r²SCAN predicts that CoSbS in P2_13, No. 198 ((001) in-plane biaxial strain of -2.4%) has an average volume per atom of 15.9 Å³ per atom. Measurements on unstrained CoSbS (Pmn21) find a volume of 17.15 Å³/atom (diffraction).

DFT-LDA gives FePd in Pm-3m, No. 221 (under 3 GPa pressure) (remark: not the ground state) an average volume per atom of 12.9 Å³ per atom.

PET-OMat-S (machine-learned potential) gives γ′-Ni3Al in Pm-3m an average volume per atom of 11.2 Å³ per atom.

GGA-PBEsol predicts that WMoSi4 in C2/m has an average volume per atom of 13.3 Å³ per atom.

GGA-PBEsol predicts that Cr3Ge in Pm-3m has an average volume per atom of 11.8 Å³ per atom.

r²SCAN gives SnGe3 in R3m (-1.5% uniaxial strain along [11-20]) an average volume per atom of 25.6 Å³ per atom.

GGA-PBEsol predicts that TaS2 in Pnnm has an average volume per atom of 19.0 Å³ per atom. Measurements on TaS2 (Fmm2) find a volume of 35.06 Å³/atom (diffraction).

GGA-PBE gives PbSiGe2 in P3m1, No. 156 (-0.75% uniaxial strain parallel to [0001]) an average volume per atom of 27.2 Å³ per atom.

PW91 gives ordered TaSi0.5Ge0.5 in Pmmm, No. 47 an average volume per atom of 16.6 Å³ per atom.

r²SCAN gives ordered Hf0.5Zr0.5O2 in Pc, No. 7 an average volume per atom of 11.7 Å³ per atom.

SevenNet-0 (machine-learned potential) gives Hf2VTiSi4 in Pm, No. 6 an average volume per atom of 15.8 Å³ per atom.

vdW-DF gives InGa5As6 in P3m1 an average volume per atom of 26.6 Å³ per atom.

PET-MAD-S 1.6 (machine-learned potential) predicts that Hf5CuSn3 in P63/mcm (-1.2% uniaxial strain along [0001]) has an average volume per atom of 20.1 Å³ per atom.

GGA-PBEsol gives ZrRu6Si6 in P6/mmm, No. 191 an average volume per atom of 14.2 Å³ per atom.

revPBE gives YSc2InN4 in P4mm, No. 99 an average volume per atom of 12.9 Å³ per atom.

PET-OMAD-S (machine-learned potential) gives BiIn3O6 in R3, No. 146 (+1% uniaxial strain parallel to [11-20]) an average volume per atom of 13.6 Å³ per atom.

Stillinger-Weber (force field) predicts that ordered CdS0.5Se0.5 in Pmc2_1, No. 26 has an average volume per atom of 26.2 Å³ per atom.

rev-vdW-DF2 predicts that Pb2SnI6 in P3m1, No. 156 ((0001) in-plane biaxial strain of +3%) has an average volume per atom of 43.1 Å³ per atom.

GGA-PBE predicts that Li2MnMo3O8 in P6_3mc, No. 186 has an average volume per atom of 10.9 Å³ per atom.

r²SCAN predicts that Cd3ZnSe2Te2 in Cm (-1% uniaxial strain along [001]) has an average volume per atom of 30.1 Å³ per atom.

PET-MAD-S 1.6 (machine-learned potential) predicts that WVGeSi3 in Cm has an average volume per atom of 13.3 Å³ per atom.

EAM (force field) predicts that W4Ag3 in Fmm2 (-1.5% uniaxial strain along [001]) has an average volume per atom of 16.7 Å³ per atom.

MACE-MPA-0+D3(BJ) (machine-learned potential) gives Sc3TaO7 in C222_1, No. 20 ((010) in-plane biaxial strain of -0.8%) an average volume per atom of 11.6 Å³ per atom.

SevenNet-l3i5 (machine-learned potential) predicts that delafossite PtCoO2 has an average volume per atom of 10.6 Å³ per atom.

SevenNet-0 (machine-learned potential) predicts that PdNi7 in Pmmm (+1.5% biaxial strain in the (001) plane) has an average volume per atom of 11.6 Å³ per atom.

PET-OMat-S (machine-learned potential) gives ordered Sn0.1Si0.4Ge0.5 in R3m, No. 160 an average volume per atom of 23.4 Å³ per atom.

GGA-PBEsol predicts that Bi3InN4 in I4/mmm, No. 139 has an average volume per atom of 15.6 Å³ per atom.

rVV10 predicts that ordered ZnS0.5Se0.5 in P3m1, No. 156 ((0001) in-plane biaxial strain of +1%) has an average volume per atom of 22.1 Å³ per atom.

GGA-PBE gives ordered Cd0.25Hg0.75S0.75Te0.25 in Pmm2, No. 25 an average volume per atom of 23.6 Å³ per atom.

GGA-PBE gives Zr2CSi in Pmmn an average volume per atom of 16.3 Å³ per atom.

GGA-PBEsol gives Sr2ZrTiO6 in Amm2 (at 2 GPa) an average volume per atom of 13.0 Å³ per atom.

DFT-LDA gives PbSnSeTe in P3m1, No. 156 an average volume per atom of 37.1 Å³ per atom.